Formula  Space group  Case  observed  Functional  Remark  Theoretical minimum direct energy gap [eV]
InAsO4  #82  -  -  DD-r2SCANH  -  7.334
Ba2Y2AgAuSe2Te4  Amm2  -  -  DD-r2SCANH  -  1.987
YScIn2N4  #166  +1.6% [0001] uniaxial strain  -  DD-r2SCANH  -  3.091
tetragonal zircon BiVO4  #141  under biaxial strain of +2.25% in the (001) plane, other dimensions fixed  -  DFT (r2SCAN)  -  3.117
Ba3B2Hf3O12  #189  -  -  hybrid DFT (HSE06)  -  5.457
Be3ZnS2Se2  #160  -  -  B1WC  -  3.737
glaserite-type K3LuV2O8  -  -  -  hybrid DFT (HSE06)  -  5.113
ordered Sc0.75Al0.25N  #221  -  -  LC-ωPBE  -  6.325
Ca2MgN2  #12  lattice parameters set to Ca2MnN2 values  -  hybrid DFT (HSE06)  -  0.928
Sr2AgO2Br  R-3m  -  -  EV93  -  3.469
Ga3P2As  #156  under biaxial strain of +1.5% in the (0001) plane  -  r2SCAN-L  -  1.274
BaCuSbSe3  #11  -  -  HSEsol  -  1.364
ordered Cs0.5Na0.5MgAs  #99  -  -  SCAN  -  1.224
1T-HfSe2  -  under 1.5 GPa pressure  HfSe2 (1T, P-3m1) at ambient pressure: smallest direct gap = 2.02 eV (reflectivity)  SCAN+rVV10  -  1.613
MgPb2SnSe4  #12  under 3 GPa pressure  -  GLLB-SC  -  0.876
CuYTe2  #160  lattice parameters set to CuInTe2 values  -  evGW@r2SCAN  -  1.141
MgPb3S4  #12  -  -  DFT (r2SCAN)  -  1.651
InGa2P2As  #119  under 1 GPa pressure  -  HSE12  -  1.964
LiCuGa2Se4  #121  -  -  BLYP  -  0.582
AgCuSc2Se4  #121  +1.5% strain along [001], no Poisson relaxation  -  mBJ  -  1.600
TiSi3C4  #156  +0.8% [1-100] uniaxial strain  -  M08-HX  -  4.446
YAgSe2  P3m1  on the lattice of YAgS2  -  hybrid DFT (HSE06)  -  2.893
ZrS3  P21/m  -  smallest direct gap = 2.57 eV (ZrSe3 type, single crystal, E perpendicular to b, optical absorption)  HSE06+D3(BJ)  -  2.079
GeO2  #9  -  GeO2 (rutile, P42/mnm): band gap = 4.68 eV  DD-RSH-CAM  -  8.542
CsC2O2  #12  -  -  hybrid DFT (HSE06)  -  4.335
ordered Al0.5Ga0.5N  #26  -  -  hybrid DFT (HSE06)  -  4.388
GeS2  #122  under 6 GPa pressure  -  evGW@r2SCAN  -  3.717
KLiZnS2  #119  -  -  hybrid DFT (HSE06)  -  3.750
ordered BCl1.5I1.5  #6  under 3 GPa pressure  -  HSE06+D3  -  3.765
InAl2As3  P3m1  -  -  SCAN0  -  2.458
AgInTe2  #122  under biaxial strain of -2.4% in the (100) plane  unstrained AgInTe2 (I-42d): smallest direct gap = 1.12 eV (300 K, absorption)  DFT (PBEsol)  doubtful: the gap is so narrow that the bands may be crossed or inverted  0.071
CsTl2InBr4  P2/m  on the lattice of RbTl2InBr4  -  hybrid DFT (HSE06)  -  2.724